First-principles data

1. CoPbH3 (space group Cmcm), at 4 GPa: rVV10 average DOS within approximately ±0.2 eV of the Fermi level 0.409 states/eV per atom
2. Si2GeSn (space group P-4m2): MACE-MPA-0 (machine-learned potential) formation energy from the elements 0.1 eV/atom
3. trigonal Se7 Te1 W4 (space group P3m1), -1.2% isotropic strain within the (0001) plane: GFN1-xTB (tight binding) (remark: without LO-TO splitting) maximum zone-center phonon frequency (no LO-TO splitting) 316 cm-1
4. trigonal In2 S1 Se2 (space group P-3m1), -1% isotropic strain within the (0001) plane: LDA E_strain 1.597 meV per atom, direction-averaged in-plane stress σ_ip (positive for tension) -1.076 GPa
5. hafnium disulfide, atomically thin sheet: r2SCAN orientationally averaged effective hole mass (harmonic average) 0.270 m_e
6. monoclinic Cd1 Ge1 Li2 O4 (space group C2/m): SevenNet-l3i5 (machine-learned potential) (remark: without LO-TO splitting) maximum zone-center phonon frequency (no LO-TO splitting) 578 cm-1
7. TiAl (space group R-3m): MACE-MPA-0 (machine-learned potential) volume 17 Å3/atom
8. trigonal Al3 N8 Sc5 (space group P3m1): PET-MAD-S 1.6 (machine-learned potential) (remark: without LO-TO splitting) maximum zone-center phonon frequency (no LO-TO splitting) 787 cm-1
9. cubic Al2 Cd1 S4 (space group Fd-3m), at 1.5 GPa: LDA volume 19 Å3/atom [measured: Al2 Cd1 S4 (I-4) at ambient pressure: volume 22.82 Å³/atom (diffraction)]
10. triclinic Bi1 Co1 Mn6 O12 (space group P1): PBE+U volume 11 Å3/atom
11. trigonal Ga4 S1 Se2 Te1 (space group P3m1): HSE06 theoretical min. direct gap 1.357 eV
12. AgInPCl (space group P3m1): LAK electron band mass 0.17 m_e
13. rhombohedral Ge1 Ru4 Si3 (space group R3), +0.75% axial strain in the [0001] direction: PBE unit-cell edge length a 6.712 angstrom, cell length c 8.411 angstrom, ρ_calc 8.519 g/cm3, mean nearest-neighbour (NN) spacing 2.412 angstrom, shortest Si nearest-neighbour distance 2.400 angstrom, maximum first-shell bond length around silicon 3.023 angstrom
14. tetragonal As1 Ga1 Mo1 (space group I4mm), +0.8% isotropic strain within the (110) plane: PBE average DOS within approximately ±0.2 eV of the Fermi level 0.225 states/eV per atom, Fermi-surface average of v_F 3.581 10⁵ m/s
15. orthorhombic Cu1 Mg5 O6 (space group Cmmm), at 5 GPa: PBEsol magnetization M 0.0 Bohr magnetons per atom
16. orthorhombic Ba2 O9 Sr1 Ti3 (space group Cmmm), +1.5% isotropic strain within the (001) plane: rigid-ion Morse (force field) volume 13 Å3/atom
17. orthorhombic antimony trioxide (space group Fdd2): HSE03 theoretical bandgap energy 4.2 eV [measured: Sb2O3 (senarmontite, Fd-3m): band gap 4.2 eV]
18. monoclinic Al2 Ga1 In1 N4 (space group Pm), +1.2% isotropic strain within the (010) plane: PET-MAD-S 1.6 (machine-learned potential) E_strain 4.069 meV per atom, direction-averaged in-plane stress σ_ip (positive for tension) 4.521 GPa
19. HfZrGe2O8 (space group Cm): r2SCAN electron band mass 0.55 m_e
20. monoclinic Mo5 W1 (space group P2/m), -1% axial strain in the [100] direction: PBEsol maximum first-shell bond length around molybdenum 2.726 angstrom, mean lateral strain ε_lat 0.329 %
21. tetragonal Nb1 Pb2 Se6 Sn1 (space group P4/mmm): MACE-MPA-0 (machine-learned potential) lowest optical-branch frequency at the BZ center (negative for an imaginary mode) -110.2 cm-1
22. TaWTe4 (space group P-6m2): LDA average DOS within approximately ±0.2 eV of the Fermi level 0.552 states/eV per atom
23. tetragonal Li2 Se2 V1 (space group P-4m2): r²SCAN+rVV10 average DOS within approximately ±0.2 eV of the Fermi level 0.284 states/eV per atom, spin polarization around the Fermi energy 99.80 %, largest local spin magnetic moment μ_spin 2.575 Bohr magnetons
24. trigonal C1 In2 N1 Ti4 (space group P-3m1), -1.5% axial strain in the [11-20] direction: MACE-MPA-0 (machine-learned potential) volume 15 Å3/atom